Simulation summary

crystal; symmetry; case; method; remark; result; lab value
MgZn2O3; P63mc; neutral Mg vacancy, 48-atom cell; r²SCAN; -; "net spin magnetic moment per cell 1.914 Bohr magnetons; highest spin magnetic moment among all atomic sites 0.426 Bohr magnetons"; -
Hf4S4Te3Se; #1; -; r2SCAN+D3(BJ); -; calculated band gap 0.3 eV; -
stishovite (SiO2); -; (100)-oriented surface, t_film = 18.9 Å; HSE06@PBE; -; calculated minimum direct band gap 6.671 eV; bulk SiO2 (P42/mnm): optical gap 8.75 eV (single crystal, 290 K, optical absorption threshold)
CsKH2F4; I422; -; PBE+D3(BJ); doubtful; directionally averaged hole effective mass (harmonic mean) 3.687 m_0; -
ordered MgS0.5Se0.5; #8; neutral Se antisite on the S site (site 1 of 3), 36-atom simulation cell; PBEsol; -; "calculated largest energy gap near the Fermi level 2.776 eV; calculated energy gap between occupied and unoccupied states 2.776 eV"; -
LaSbTe; #129; (100)-oriented surface, t_film = 4.4 Å; PBE; -; "mean nearest-neighbour (NN) spacing 3.069 Å; z_max − z_min of the slab's atomic positions 3.780 Å; minimum atomic pair distance r_min 2.970 Å"; -
wurtzite ZnO; P63mc; (10-10) surface, 5.7 Å film; HSE06@PBE; -; calculated minimum direct band gap 2.994 eV; bulk ZnO (wurtzite, P63mc): band gap 3.37 eV (bulk)
CdO; F-43m; (110) surface, 9.0 Å film; rSCAN; -; electron affinity 5.1 eV; -
Ta2S5; #59; (010)-oriented surface, t_film = 15.0 Å; WC; doubtful: it includes the strain energy of another functional's geometry; surface formation energy 0.6 J m⁻²; -
4H-ZnS; -; neutral S self-interstitial, 32-atom simulation cell; revPBE; -; "calculated largest energy gap near the Fermi level 1.355 eV; calculated energy gap between occupied and unoccupied states 1.355 eV"; undoped ZnS (4H, P63mc): band gap 3.85 eV
As2S3; #12; Se incorporated on the As sublattice (6-fold site), 1 of 12 replaced; LDA; doubtful: it includes the strain energy of another functional's geometry; energy of substitution 1.5 eV; -
Ba2TiSnO6; Fm-3m; -; HSE06; -; "calculated largest energy gap near the Fermi level 4.883 eV; calculated energy gap between occupied and unoccupied states 4.883 eV"; -
TiPdSi2; #11; -; PBEsol; -; density of states N(E) averaged over approximately E_F ± 0.2 eV 0.341 states/eV per atom; -
LiSbF2Br2; #31; -; PBEsol; -; formation enthalpy -1.8 eV atom⁻¹; -
Hf2ZrCN2; #44; neutral vacant Hf site (site 1 of 2), 30-atom simulation cell, with respect to the elemental phases; PBEsol; -; formation energy E_f 4.7 eV; -
NbWSi4; #65; (010)-oriented surface, t_film = 8.0 Å; PBE; -; work function φ 4.3 eV; -
CrB-type NiB; -; (001)-oriented surface, t_film = 10.4 Å; revPBE; -; work function φ 5.1 eV; -
Y2C2IBr; -; sheet; PBE; -; "lattice parameter along the a axis 3.851 Å; cell length b 7.178 Å; thickness d from the bottommost to the topmost atom 6.793 Å"; -
SrSnO2; #11; (010)-oriented surface, t_film = 8.9 Å; PBE; doubtful: it includes the strain energy of another functional's geometry; surface formation energy 0.4 J m⁻²; -
PdPtGeSi; Pm; -; AM05; -; density of states N(E) averaged over approximately E_F ± 0.4 eV 0.287 states/eV per atom; -
TiRh; R-3m; (11-20) surface, 7.3 Å film; AM05; -; density of states N(E) averaged over approximately E_F ± 0.2 eV 1.165 states/eV per atom; -
NbWMo2; #65; -; PBEsol; -; calculated band gap 0.0 eV; -
Bi2O2Se; #139; F incorporated on the O sublattice, 1 of 10 replaced; PBEsol; -; "lattice parameter along the a axis 3.872 Å; unit-cell edge length c 12.31 Å; average nearest-neighbor distance at the 4-coordinate dopant site 2.468 Å; per-atom volume change ΔV/V_0 1.007 %"; -
Na2Ti2Sb2O; #139; Mg incorporated on the Na sublattice, x_Mg = 25%; PBEsol; -; "lattice parameter along the a axis 4.112 Å; unit-cell edge length c 16.02 Å; average nearest-neighbor distance at the 6-coordinate dopant site 2.945 Å; per-atom volume change ΔV/V_0 -3.159 %"; -
ordered Sc0.5In0.5N; #12; -; PBEsol; -; "lattice parameter along the a axis 10.69 Å; cell length b 3.233 Å; unit-cell edge length c 5.567 Å; volumetric mass density 6.566 g/cm3; mean nearest-neighbour (NN) spacing 2.252 Å; conventional unit-cell parameter β 99.20 degrees"; -
ferroelectric LiTaO3; -; (11-20)-oriented surface, t_film = 10.3 Å; SevenNet-l3i5 (machine-learned potential); -; surface formation energy 1.1 J m⁻²; -
ordered Hf0.4Ti0.6N; #166; C incorporated on the N sublattice (next to 3 Hf and 3 Ti), x_C = 20%; PBE; -; "lattice parameter along the a axis 3.117 Å; unit-cell edge length c 37.83 Å; average nearest-neighbor distance at the 6-coordinate dopant site 2.200 Å; per-atom volume change ΔV/V_0 1.470 %"; -
NiS; #225; (001)-oriented surface, t_film = 4.7 Å; PET-OMat-S (machine-learned potential); -; surface formation energy 0.2 J m⁻²; -
FeSe; P4/nmm; sheet, 4 layers; LDA; doubtful; work function φ 4.2 eV; FeSe (P4/nmm): work function 5.05 eV (on the (001) face, by laser photoemission, on a cleaved crystal)
ordered In0.8Al0.2P; #82; Ge incorporated on the P sublattice (next to 4 In), 1 of 15 replaced; WC; doubtful: it includes the strain energy of another functional's geometry; energy of substitution 1.6 eV; -
WMoO6; P4mm; -; PBE0@PBE; -; "calculated largest energy gap near the Fermi level 2.406 eV; calculated energy gap between occupied and unoccupied states 2.406 eV"; -
Cd4Zn2Se3Te3; #8; -; LDA; -; incompressibility 53 GPa; -